| Crystal | Space group | Case | Theory | Remark | Result | lab value |
|---|---|---|---|---|---|---|
| titanium aluminide | P$\bar{6}$m2, no. 187 | ε$_{biax}$ = -3% in the (0001) plane | PBEsol | - | lowest optical-branch frequency at the BZ center (negative for an imaginary mode) 178.6 1/cm | - |
| BaCaSn2O6 | Imm2 | - | MACE-MPA-0 (machine-learned potential) | without LO-TO splitting | highest phonon wavenumber at q = 0 (without LO–TO splitting) 690 1/cm | - |
| MgNa$_{4}$Te$_{2}$Cl$_{2}$ | I4/mmm, no. 139 | - | PBE | - | cell length a 5.890 Å; c-axis length 13.70 Å; crystal density 3.091 g/cm3; average nearest-neighbor distance 2.796 Å | - |
| Si$_{2}$CN$_{4}$ | Aea2, no. 41 | ε$_{biax}$ = +1.2% in the (001) plane | MACE-MPA-0+D3(BJ) (machine-learned potential) | - | E(ε) − E(0) 4.976 meV/atom; average in-plane stress (tensile positive) 4.901 GPa | - |
| Fe$_{3}$RuN | C2, no. 5 | - | HSE06 | - | net spin moment 1.80 μ_B/atom | - |
| Hf$_{2}$SnPbO$_{6}$ | P4/mmm, no. 123 | - | PBEsol | - | bulk modulus 177 GPa | - |
| Sn$_{2}$CdSe$_{2}$Te | C2, no. 5 | - | PBEsol | - | cell length a 7.393 Å; b 12.48 Å; c-axis length 4.222 Å; crystal density 6.595 g/cm3; average nearest-neighbor distance 2.886 Å | - |
| B1 magnesia | - | uniaxially strained by +1% along [111] | r2SCAN | - | electron band mass 0.35 m0 | - |
| alpha-Si3N4 | P31c | +0.8% biaxial strain in the (0001) plane | PBE0@PBE | - | calculated bandgap 6.71 eV | unstrained Si3N4 (P31c): optical gap = 5.6 eV (powder, diffuse reflectance edge) |
| 2H-niobium diselenide | - | - | r²SCAN+D3(BJ) | - | cell length a 3.459 Å; c-axis length 12.91 Å; crystal density 6.228 g/cm3; average nearest-neighbor distance 2.598 Å | a = 3.442, c = 12.54 Å (2Ha-NbS2 type, 293 K), density = 6.3 g/cm³ (hexagonal, 298 K) |
| Nb$_{4}$Na$_{2}$O$_{11}$ | C2/m, no. 12 | - | PBEsol | doubtful | electron band mass 1.41 m0 | - |
| Sc3Y2N5 | I4/mmm | - | MACE-MPA-0 (machine-learned potential) | without LO-TO splitting | highest phonon wavenumber at q = 0 (without LO–TO splitting) 615 1/cm | - |